Experiment gives Ga41Mo8 (R-3) a volume of 17.43 Å³/atom (300 K, diffraction). r2SCAN gives Ga41Mo8 (R-3) a cell volume per atom of 17 Å³ per atom. r2SCAN predicts that Nb4Zr12C16N (R3m) (spin polarisation off) has a cell volume per atom of 12 Å³ per atom. HSE06 gives LaO3 (Cmcm) a cell volume per atom of 13 Å³ per atom. r2SCAN gives Hf4S (P2/c) a cell volume per atom of 21 Å³ per atom. r2SCAN predicts that La2MnTiO6 (P21/c) has a cell volume per atom of 13 Å³ per atom. r2SCAN+rVV10 gives Sc8Te (P-62m) a cell volume per atom of 24 Å³ per atom. r2SCAN gives LaMg2Si2 (P4/mmm) a cell volume per atom of 22 Å³ per atom. Experiment gives HgZr (P4/mmm) a volume of 20.65 Å³/atom (diffraction). r2SCAN gives HgZr (P4/mmm) a cell volume per atom of 21 Å³ per atom. r2SCAN+U gives ZnCu16Sr7O24 (Cm) a cell volume per atom of 13 Å³ per atom. r2SCAN predicts that Ga9Co4Ti11 (Cmmm) has a cell volume per atom of 15 Å³ per atom. Measurements on SrAu2O4 (I41/a) find a volume of 13.88 Å³/atom (diffraction). r2SCAN predicts that SrAu2O4 (I41/a) has a cell volume per atom of 14 Å³ per atom. PBE0 gives Ca3HgTi8F40 (Cm) a cell volume per atom of 16 Å³ per atom. HSE06 predicts that CdAg2SiO4 (I-4) has a cell volume per atom of 14 Å³ per atom. As measured, CdBiS2Cl (Pnma) has a volume of 23.76 Å³/atom (293 K, diffraction). r2SCAN+rVV10 predicts that CdBiS2Cl (Pnma) has a cell volume per atom of 24 Å³ per atom. r2SCAN predicts that DyTaC2 (R-3m) has a cell volume per atom of 13 Å³ per atom. r2SCAN gives NiZrGe2 (Cmcm) a cell volume per atom of 16 Å³ per atom. r2SCAN predicts that Ba7W4O19 (C2/m) has a cell volume per atom of 15 Å³ per atom. r2SCAN+rVV10 predicts that Nb2S (P4/nmm) has a cell volume per atom of 17 Å³ per atom. r2SCAN+U gives CrTaO4 (Cmmm) a cell volume per atom of 11 Å³ per atom. vdW-DF-cx gives AgRhBa2 (P6_3/mmc) a cell volume per atom of 37 Å³ per atom. r2SCAN+rVV10 predicts that Ti2NbPd (Fm-3m) has a cell volume per atom of 16 Å³ per atom. PBEsol predicts that BiSc3Te2 (Cmcm) has a cell volume per atom of 25 Å³ per atom. r2SCAN gives Fe4HfP2 (P4_2/mnm) a cell volume per atom of 13 Å³ per atom. r2SCAN predicts that InSc2Se4 (C2/m) has a cell volume per atom of 26 Å³ per atom.